Simulation summary

Within DFT-PBEsol, zinc-blende Si0.5Ge0.5 is found to have a modulus of rigidity (Hill average) of 56.31 GPa, a VRH-averaged elastic modulus E of 137.3 GPa, a ν (Hill average) of 0.219, a polycrystalline longitudinal sound velocity of 6.340 km s⁻¹, a vt (polycrystal) of 3.801 km s⁻¹ and a Debye temperature ΘD from the average sound velocity of 450.6 K. V2RuCoSi2 in Pmn2_1 was studied in MACE-MPA-0 (machine-learned potential), where its modulus of rigidity (Hill average) equals 72.90 GPa, its VRH-averaged elastic modulus E equals 194.6 GPa, its ν (Hill average) equals 0.335, its polycrystalline longitudinal sound velocity equals 6.564 km s⁻¹, its vt (polycrystal) equals 3.271 km s⁻¹ and its Debye temperature ΘD from the average sound velocity equals 465.7 K. Within PET-MAD-S 1.6 (machine-learned potential), Pt2Cu3 in R-3m is found to have a modulus of rigidity (Hill average) of 76.11 GPa, a VRH-averaged elastic modulus E of 200.3 GPa, an elastic tensor component C11 of 328.4 GPa, an elastic tensor component C12 of 126.0 GPa, an elastic tensor component C13 of 115.6 GPa and an elastic tensor component C33 of 271.0 GPa. Within EAM (force field), Fe3Ni2 in C2/m is found to have a modulus of rigidity (Hill average) of 50.37 GPa, a VRH-averaged elastic modulus E of 135.6 GPa, a ν (Hill average) of 0.346, a polycrystalline longitudinal sound velocity of 5.118 km s⁻¹, a vt (polycrystal) of 2.485 km s⁻¹ and a Debye temperature ΘD from the average sound velocity of 367.2 K. When Fe0.60Ni0.40 (alloy, Fm-3m) is measured, the shear modulus is 72 GPa (paramagnetic-state modulus). Within MACE-MPA-0+D3(BJ) (machine-learned potential), In2AlGaO6 in R3 is found to have a modulus of rigidity (Hill average) of 73.93 GPa, a VRH-averaged elastic modulus E of 191.2 GPa, an elastic tensor component C11 of 326.2 GPa, an elastic tensor component C12 of 136.6 GPa, an elastic tensor component C13 of 74.37 GPa and an elastic tensor component C33 of 215.7 GPa. Within DFT (LDA), zinc-blende indium phosphide is found to have a modulus of rigidity (Hill average) of 34.10 GPa, a VRH-averaged elastic modulus E of 88.20 GPa, an elastic tensor component C11 of 101.0 GPa, an elastic tensor component C12 of 56.26 GPa, an elastic tensor component C44 of 45.21 GPa and a ν (Hill average) of 0.293. Experimentally, it has a shear modulus of 33 GPa, a Young's modulus of 86 GPa, a C11 of 101.1 GPa (zincblende, 300 K), a C12 of 58 GPa (zincblende), a C44 of 45.6 GPa and a Poisson's ratio of 0.36. Bi2Sb2S3Te3 in Cm was studied in PET-OMAD-S+D3(BJ) (machine-learned potential), where its modulus of rigidity (Hill average) equals 19.33 GPa and its VRH-averaged elastic modulus E equals 49.89 GPa. ScInN2 in I41/amd was studied in MACE-MPA-0 (machine-learned potential), where its modulus of rigidity (Hill average) equals 106.0 GPa, its VRH-averaged elastic modulus E equals 266.5 GPa, its elastic tensor component C11 equals 302.5 GPa, its elastic tensor component C12 equals 113.5 GPa, its elastic tensor component C13 equals 131.5 GPa and its elastic tensor component C33 equals 288.6 GPa.